Computed values

When MgRh5 (space group R32) (-1.2% biaxial strain in the (0001) plane) is calculated with PBEsol, the volume is 13.6 A^3/atom.

When ordered K0.5Na0.5PbBr3 (space group R3) (+1.6% uniaxial strain along [1-100]) is calculated with r2SCAN, the average transverse strain is -0.646 %.

When delafossite copper(I) aluminate (space group R-3m) (+3% biaxial strain in the (10-10) plane) is calculated with r2SCAN, the lattice parameter a is 2.835 Å, the c-axis lattice parameter is 17.45 Å, the crystal density is 4.918 g cm⁻³, the mean nearest-neighbor separation is 1.901 Å, the shortest O nearest-neighbour distance is 1.895 Å and the largest O–ligand distance in the first coordination shell is 1.945 Å. When unstrained CuAlO2 (delafossite, R-3m) is measured, a = 2.854, c = 16.926 Å (single crystal, hexagonal setting, single-crystal X-ray diffraction). When unstrained CuAlO2 (rhombohedral, R-3m) is measured, the density is 5.104 g/cm³ (X-ray).

When ordered Na1.5Li0.5SrO2 (space group Cm) (+1% biaxial strain in the (100) plane) is calculated with LDA, the theoretical VBM–CBM gap is 2.79 eV.

We ran PET-MAD-S 1.6 (machine-learned potential) on BaSrCu (space group I4mm) (remark: without LO-TO splitting) and found that its highest phonon wavenumber at q = 0 (without LO–TO splitting) is 111 cm-1.

We ran PET-OMAD-S (machine-learned potential) on ordered In0.25Al0.75N (space group Pm) (+2% biaxial strain in the (010) plane) and found that its strain-induced change in total energy is 9.816 meV atom⁻¹ and its average in-plane stress (tensile positive) is 6.739 GPa.

When La3Bi6SbAs2 (space group C2/m) (-1% biaxial strain in the (010) plane) is calculated with PBEsol, the theoretical VBM–CBM gap is 0.00 eV.

When Pb2AlNbO6 (space group Fm-3m) is calculated with SevenNet-l3i5 (machine-learned potential), the volume is 12.5 A^3/atom.

We ran PBEsol on Ti5Zr (space group P-62m) and found that its mean density of states in a window of roughly ±0.2 eV centred on EF is 1.135 states/eV per atom.

We ran r2SCAN on CsVOBr3Cl (space group P1) (remark: doubtful) and found that its hole effective mass mh* harmonically averaged over directions is 2.451 m₀.

When Zr4O (space group Pm-3m) is calculated with HSE06, the volume is 18.7 A^3/atom.

We ran HSE06 on ordered Zn0.25Cd0.75Te (space group Pmm2) and found that its theoretical VBM–CBM gap is 1.64 eV.

We ran r2SCAN on Zr5Zn (space group P-62m) and found that its volume is 21.8 A^3/atom.

We ran r²SCAN+rVV10 on PtNiTe4 (space group P2/m) and found that its mean density of states in a window of roughly ±0.2 eV centred on EF is 0.474 states/eV per atom.

When Ca4Au4Bi3As (space group Imm2) is calculated with HSE06, the theoretical VBM–CBM gap is 0.00 eV.

We ran r2SCAN on ThCr2Si2-type ScCo2Si2 and found that its crystal density is 5.431 g cm⁻³, its mean nearest-neighbor separation is 2.358 Å, its lattice parameter a is 3.747 Å, its c-axis lattice parameter is 9.538 Å and its average nearest-neighbor distance at the 4-coordinate Co site is 2.222 Å.

When ordered Ta0.5Nb1.5Ti0.5Hf0.5Si2 (space group Pm) is calculated with r²SCAN+D3(BJ), the volume is 15.7 A^3/atom.

When TiFe2Cr (space group P4/mmm) is calculated with MS0 (remark: doubtful), the net magnetization is 0.51 μ_B/atom.

We ran PBEsol on AgInSnTe4 (space group I-4) and found that its B0 is 28 GPa.

We ran PBEsol on SrMg2As2 (space group P-3m1) (+3% uniaxial strain along [0001]) (remark: without LO-TO splitting) and found that its highest phonon wavenumber at q = 0 (without LO–TO splitting) is 268 cm-1.

When AgRhSe2 (space group R-3m) (on the lattice of NaRhSe2) is calculated with HSE06, the theoretical VBM–CBM gap is 0.68 eV.

When NaCdIrH6 (space group F-43m) is calculated with TASK, the hole effective mass mh* harmonically averaged over directions is 1.539 m₀.

We ran MVS on PbZnSnTe3 (space group Imm2) (on the lattice of PbCdSnTe3) and found that its mean density of states in a window of roughly ±0.2 eV centred on EF is 0.099 states/eV per atom.

We ran EAM (force field) on FePd2Cu (space group P4/mmm) (+1.5% uniaxial strain along [001]) and found that its strain-induced change in total energy is 0.531 meV atom⁻¹ and its uniaxial normal stress (compression negative) is 0.901 GPa.